Comparing methods with experiment: volume

### Cs5CaNi4F15 (P63/mmc)
| source | value | notes |
|---|---|---|
| r²SCAN+U | 16.96 Å³/atom | calculated |
| measured | 17.04 Å³/atom | 300 K, diffraction |

### C6H5FN2O2 (P21/c)
| source | value | notes |
|---|---|---|
| HSE06+D3 | 9.725 Å³/atom | calculated |
| rVV10 | 9.397 Å³/atom | calculated |
| r²SCAN+rVV10 | 9.19 Å³/atom | calculated |
| measured | 9.74 Å³/atom | 120 K, diffraction |

### Bi2Ge3O9 (P63/m)
| source | value | notes |
|---|---|---|
| HSE06 | 15.41 Å³/atom | calculated |
| PBE0 | 15.36 Å³/atom | calculated |
| PBE | 15.89 Å³/atom | calculated |
| measured | 14.86 Å³/atom | diffraction |

### CsBi3Se5 (Pnma)
| source | value | notes |
|---|---|---|
| PBE | 34.28 Å³/atom | calculated |
| r²SCAN | 33.35 Å³/atom | calculated |
| HSE06 | 33.38 Å³/atom | calculated |
| measured | 32.86 Å³/atom | 293 K, diffraction |

### quartz-type GeO2
| source | value | notes |
|---|---|---|
| HSE06 | 14.08 Å³/atom | calculated |
| PBEsol | 13.62 Å³/atom | calculated |
| r²SCAN | 13.59 Å³/atom | calculated |
| measured | 13.53 Å³/atom | diffraction |
| measured | 13.54 Å³/atom | 298 K, diffraction |

### NaAlSi2O6 jadeite
| source | value | notes |
|---|---|---|
| r²SCAN | 10.06 Å³/atom | calculated |
| PBEsol | 10.16 Å³/atom | calculated |
| PBE | 10.44 Å³/atom | calculated |
| measured | 10.03 Å³/atom | 139 K, diffraction |
| measured | 10.06 Å³/atom | diffraction |
| measured | 10.04 Å³/atom | 213 K, diffraction |

### KVO(PO4) (Pna21)
| source | value | notes |
|---|---|---|
| r²SCAN+U | 13.34 Å³/atom | calculated |
| measured | 13.35 Å³/atom | diffraction |

### rock-salt LaP
| source | value | notes |
|---|---|---|
| PBEsol | 26.7 Å³/atom | calculated |
| PBE | 27.71 Å³/atom | calculated |
| LDA | 26.18 Å³/atom | calculated |
| measured | 27.34 Å³/atom | diffraction |
| measured | 27.18 Å³/atom | diffraction |

### C2H3N3O4SZn (P-1)
| source | value | notes |
|---|---|---|
| r²SCAN+rVV10 | 10.42 Å³/atom | calculated |
| measured | 10.77 Å³/atom | 291 K, diffraction |

### Pb2Cu(OH)2Br3 (I41/acd)
| source | value | notes |
|---|---|---|
| r²SCAN+rVV10 | 19.66 Å³/atom | calculated |
| measured | 19.89 Å³/atom | 298 K, diffraction |

### Zn(C4H6N2)(HPO3) (P212121)
| source | value | notes |
|---|---|---|
| r²SCAN+rVV10 | 9.8 Å³/atom | calculated |
| measured | 10.21 Å³/atom | 100 K, diffraction |

### Na3Ca3AlP4 (P63mc)
| source | value | notes |
|---|---|---|
| r²SCAN | 23.19 Å³/atom | calculated |
| measured | 23.24 Å³/atom | 200 K, diffraction |

### CaAl2Si3O10·3H2O (Cc)
| source | value | notes |
|---|---|---|
| r²SCAN | 11.4 Å³/atom | calculated |
| measured | 11.46 Å³/atom | 293 K, diffraction |

### CdSb6S8I4 (P-1)
| source | value | notes |
|---|---|---|
| r²SCAN+rVV10 | 28.75 Å³/atom | calculated |
| measured | 28.40 Å³/atom | diffraction |

### K2SbF5 (Cmcm)
| source | value | notes |
|---|---|---|
| PBE | 19.19 Å³/atom | calculated |
| r²SCAN | 16.91 Å³/atom | calculated |
| r²SCAN+rVV10 | 16.23 Å³/atom | calculated |
| measured | 17.31 Å³/atom | diffraction |

### C6H14Cl2CuN6O4 (P21/c)
| source | value | notes |
|---|---|---|
| r²SCAN+rVV10 | 9.44 Å³/atom | calculated |
| measured | 9.93 Å³/atom | 293 K, diffraction |